Computed values

At the PBE level, InN (remark: without LO-TO splitting) shows an ω_max(Γ) of 540 cm-1. As measured, InN (F-43m) has a highest zone-centre phonon of 457 cm⁻¹ (film, Raman scattering). At the LDA level, Si4TaTiZr2 (Pmm2) shows a mean density of states in a window of roughly ±0.2 eV centred on EF of 0.448 states/eV per atom. At the PBEsol+D3(BJ) level, InLaLi2 (Fm-3m) (using the Li2MgIn cell parameters) shows a mean density of states in a window of roughly ±0.2 eV centred on EF of 0.209 states/eV per atom and an average vF of 4.047 10⁵ m/s. According to PBE, PtNi3Si4 (Pm) (+2.4% biaxial strain in the (010) plane) has a mean density of states in a window of roughly ±0.2 eV centred on EF of 0.316 states/eV per atom and a mean in-plane stress (negative in compression) of 4.162 GPa. According to LDA, Cu6Pt3TaTi2 (Pmm2) has a formation energy from the elements of -0.18 eV atom⁻¹. At the PET-OMat-S (machine-learned potential) level, Tl2BiSbTe4 (C2/m) (-0.75% uniaxial strain along [100]) shows a volume per atom of 35.8 Å^3/atom. According to PBE, cubic CaHfO3 (under 2 GPa) has an electron band mass of 0.52 m_0. According to LDA, Al2BN3 (P6_3mc) (under 12 GPa) has a calculated electronic band gap of 4.43 eV. At the Stillinger-Weber (force field) level, CdHgSSe (R3m) shows a volume per atom of 26.4 Å^3/atom. At the r2SCAN+SOC level, Hf5TiN6 (P-3m1) shows a calculated electronic band gap of 0.00 eV. At the r2SCAN level, CuPt-type AsGa2Sb shows a volume per atom of 25.8 Å^3/atom. According to PBE+D3(BJ), TaVS5 (Pmm2) has a longest Ta–X distance (X = first-shell neighbor) of 2.395 Å. At the PBE level, Sb2Ta3V3 (Pmm2) (remark: doubtful) shows a mean density of states in a window of roughly ±0.2 eV centred on EF of 0.500 states/eV per atom. According to LDA, CdMnTe2 (R3m) (remark: not the ground state) has a total magnetic moment per atom of 1.24 μ_B/atom. According to GFN1-xTB (tight binding), Ge3Si (P3m1) (+4.5% shear strain between [0001] and [11-20]) (remark: without LO-TO splitting) has an ω_max(Γ) of 329 cm-1. At the RPBE level, Ba2FeNbO6 (P4/mmm) (P4/mmm order with 33% unlike pairs) (remark: not the ground state) shows a volume per atom of 14.2 Å^3/atom.